crystal  space group  case  method  remark  computed E_gap [eV]  expt.
Ga5P3NAs  Cm  -  PBE+D3(BJ)  -  0.20  -
RuIr2NiAl4  R-3m  (10-10) surface, 3.6 Å film  DFT (PBEsol)  -  0.00  -
Bi2Mg2Sr  P-3m1  -  hybrid DFT (HSE06)  -  1.12  -
MoSe2 (molybdenum(IV) selenide)  -  free-standing 2D crystal  PW91  -  1.46  -
Ge2BiSbS5  Cm  -  HSE06@PBE  -  0.78  -
Ga2AlAs3  Imm2  (010) surface, 18.1 Å film  DFT (r2SCAN)  -  1.19  -
ScAlO3 (scandium orthoaluminate)  R32  -  DFT (PBEsol)  -  4.36  -
zircon-type ZrSiO4(1 1 0) surface  -  9.4 Å thick film  PBE0@PBE  -  7.07  bulk ZrSiO4 (body-centred tetragonal, I41/amd): band gap = 6.5 eV (approximate)
MgCd2ZnS4  P3m1  -  hybrid DFT (HSE06)  -  2.69  -
c-boron monophosphide  -  -  LDA (VWN)  -  1.15  band gap = 2.1 eV
Al2PAs  R3m  (11-20) surface, 6.0 Å film  HSEsol  -  0.95  -
InAlAs2  P3m1  (11-20) surface, 4.1 Å film  DFT (PBEsol)  -  1.86  -
InAlSc6N8  P2/m  -  LDA (VWN)  -  0.49  -
Zn2Hg6SeSTe6  R3m  -  DFT (PBEsol)  doubtful: the gap is so narrow that the bands may be crossed or inverted  0.02  -
BaCd2SbBi(11-20) surface  P3m1  9.9 Å thick film  DFT (PBE)  -  0.41  -
Na5Cl3Br2(1 0 0) surface  C2/m  9.1 Å thick film  HSE06@PBE  -  5.56  -
MoFe2B4  Immm  (001) surface, 18.8 Å film  DFT (LDA)  -  0.00  -
AlGaO3(0001) surface  R-3  4.5 Å thick film  WC  -  2.73  AlGaO3 (alloy, R-3c): band gap = 6.45 eV (film, XPS energy-loss onset)
SnGeO4(1 0 0) surface  Cmmm  9.7 Å thick film  HSE06@PBE  -  2.14  -
Au2MnBa  P4/mmm  -  rVV10  -  0.00  -
WMoSi4  Cmmm  -  DFT (PBE)  -  0.00  -
PbCa2SrO  P4/mmm  -  PBE+D3(BJ)  -  0.00  -
GeBiSbTe4  R3m  free-standing 2D crystal, 2 layers thick  hybrid DFT (HSE06)  -  0.84  bulk GeBiSbTe4 (trigonal, R-3m): band gap = 0.2 eV
CdTeMoO6  P-421m  free-standing 2D crystal, 1 ML  HSE06@PBE  -  4.68  bulk CdTeMoO6 (tetragonal, P-421m): band gap = 3.59 eV